Simulation summary

With DFT (PBE), we obtain for rhombohedral N6Nb5Zr (space group No. 155) (remark: doubtful: the average over energy may be far from the value at the Fermi level itself, and can even change the other way) a density of states within about 0.4 eV of the Fermi level of 0.289 states/eV per atom.
With DFT (PBE), we obtain for In2GaAlP4 (space group R3m) (-2.4% uniaxial strain along [11-20]) a calculated band gap of 0.75 eV. In the lab, unstrained Al0.25Ga0.25In0.5P (alloy, F-43m) shows a band gap of 2.25 eV (disordered alloy, at direct-indirect crossover composition).
With CHGNet 0.3.0 (machine-learned potential), we obtain for monoclinic O8Ti3W (space group No. 12) (+1.5% biaxial strain in the (010) plane) a volume of 11.3 Å³/atom.
With DFT (PBE), we obtain for rhombohedral LiNaNb2O6 (space group No. 146) (-1.6% biaxial strain in the (11-20) plane) a lattice constant c of 13.79 Å, a density of 4.473 g/cm³, a mean distance to the nearest neighbour of 1.954 Å, a shortest distance from Na to its first shell of neighbours of 2.302 Å, a longest distance from Na to its first shell of neighbours of 2.575 Å and a strain normal to the (11-20) plane of 1.240 %.
Calculations on cubic SrTiO3 (space group Pm-3m) (-3% biaxial strain in the (111) plane, other dimensions held) with DFT (PBEsol) (remark: without LO-TO splitting) yield a highest zone-center phonon of 627 cm-1. In the lab, unstrained SrTiO3 (cubic perovskite, Pm-3m) shows a highest zone-centre phonon of 546 cm⁻¹ (earlier experimental reports).
Calculations on monoclinic CdNiSeTe (space group No. 8) with PET-OMat-S (machine-learned potential) yield a bulk modulus of 51 GPa.
With DFT-LDA, we obtain for tetragonal Li2S4SnZn (space group No. 121) (+0.75% uniaxial strain along [100]) an energy relative to the unstrained cell of 0.106 meV/atom and a uniaxial stress, positive in tension of 0.224 GPa.
With DFT (PBEsol), we obtain for hexagonal As2GaIn (space group No. 186) (at 2 GPa) a volume of 22.8 Å³/atom.
Calculations on trigonal AlGaSb2 (space group No. 156) with GW (G0W0@PBE) yield a calculated band gap of 0.79 eV.
Calculations on orthorhombic NbSe8W3 (space group No. 44) with DFT-LDA (remark: doubtful) yield a density of states within about 0.4 eV of the Fermi level of 0.262 states/eV per atom.
Calculations on orthorhombic HfN4Nb3 (space group No. 25) with PET-MAD-S 1.6 (machine-learned potential) yield a lowest optical phonon at the zone centre (negative if imaginary) of 154.6 cm⁻¹.
Calculations on rock-salt PbTe (space group No. 225) (+1.5% uniaxial strain along [001]) with GW (G0W0@PBE) yield a calculated band gap of 1.16 eV. Measurements on unstrained PbTe (rock salt, Fm-3m) find a band gap of 0.31 eV (300 K).